Within r²SCAN, AgCdVO4 in Pnma is found to have an E_f of -1.77 eV per atom.

Within r2SCAN+rVV10, CaGa4O7 in C2/c is found to have an E_f of -2.34 eV per atom.

BeSnSb2 in I-42d was studied in HSE06+D3, where its E_f equals 0.00 eV per atom.

Within r2SCANh, MgV2O5 in Cmcm is found to have an E_f of -2.81 eV per atom.

Within r²SCAN, Zr2As3Se in P-4m2 (no spin) is found to have an E_f of -0.91 eV per atom.

the Ba-Zn-Al compound BaZn₂Al₅ in No. 71 was studied in r²SCAN, where its E_f equals -0.17 eV per atom.

the cesium calcium fluoride Cs₂CaF₄ in No. 139 was studied in r2SCAN+rVV10, where its E_f equals -3.55 eV per atom.

Within B3LYP, the lanthanum silver iridium oxide La₇Ag₈IrO₁₆ in No. 166 is found to have an E_f of -2.18 eV per atom.

Within HSE06, Zn₂GaAsN₄ in No. 82 is found to have an E_f of -0.18 eV per atom.

the magnesium zinc selenide MgZn₂Se₃ in No. 9 was studied in r2SCAN+rVV10, where its E_f equals -1.02 eV per atom.

Within HSEsol, the calcium silver palladium telluride Ca₇Ag₁₆PdTe₁₆ in No. 12 is found to have an E_f of -0.73 eV per atom.

the lithium magnesium nickel oxide LiMg₂₄Ni₇O₃₂ in No. 123 was studied in r²SCAN, where its E_f equals -2.56 eV per atom.

ordered GeTe₀.₂₅Se₀.₇₅ in No. 31 was studied in HSEsol, where its E_f equals -0.14 eV per atom.

Sc2Ti2O7 in C2/m was studied in r2SCAN+D4, where its E_f equals -3.61 eV per atom.

Within r²SCAN, the zirconium niobium silicide ZrNb₃Si₄ in No. 221 (non-spin-polarized) is found to have an E_f of -0.34 eV per atom.

Within r2SCAN+rVV10, the Ca-Tl compound CaTl₂ in No. 194 is found to have an E_f of -0.38 eV per atom.

ordered Hf₀.₅Zr₀.₅AuGa in No. 187 was studied in r²SCAN, where its E_f equals -0.64 eV per atom.

the Tc-Co-Ga compound TcCo₅Ga₂ in No. 139 was studied in r²SCAN, where its E_f equals -0.02 eV per atom.

the Ta-Ni compound Ta₅Ni in No. 12 was studied in r²SCAN, where its E_f equals -0.02 eV per atom.

Within r²SCAN, the tantalum vanadium carbide TaV₅C₃ in No. 12 is found to have an E_f of -0.48 eV per atom.

Within HSE06+D3, AgCu2PS4 in Pmn21 is found to have an E_f of -0.35 eV per atom.

Within PBEsol, the Ti-Ag compound Ti₂Ag in No. 139 is found to have an E_f of -0.07 eV per atom. In the lab, it shows a formation enthalpy of -6.901 kJ/mol (powder, direct synthesis calorimetry).

Within r2SCAN+rVV10, KSn(C₂O₄)F in No. 14 is found to have an E_f of -1.68 eV per atom.

the Y-Ir-Al compound Y₂Ir₂Al in No. 71 was studied in PBEsol, where its E_f equals -0.89 eV per atom.

Within HSE06, RbSnO(AsO₄) in No. 33 is found to have an E_f of -1.65 eV per atom.

HoPtSi in Pnma was studied in r²SCAN, where its E_f equals -1.31 eV per atom.

Within r²SCAN, the thulium cobalt silicide Tm₃Co₂Si₃ in No. 63 is found to have an E_f of -0.78 eV per atom.

Within PBEsol, the Sc-Zr compound ScZr in No. 187 is found to have an E_f of 0.01 eV per atom.

BaTi2O5 in C2 was studied in r²SCAN, where its E_f equals -3.40 eV per atom.

the barium platinum arsenide Ba₃Pt₄As₄ in No. 71 was studied in r²SCAN, where its E_f equals -0.99 eV per atom.

Within r2SCAN+U, low-temperature orthorhombic La₂NiO₄ is found to have an E_f of -3.04 eV per atom.

Within r2SCAN+rVV10, the silver tin telluride AgSn₂Te₃ in No. 164 is found to have an E_f of -0.22 eV per atom.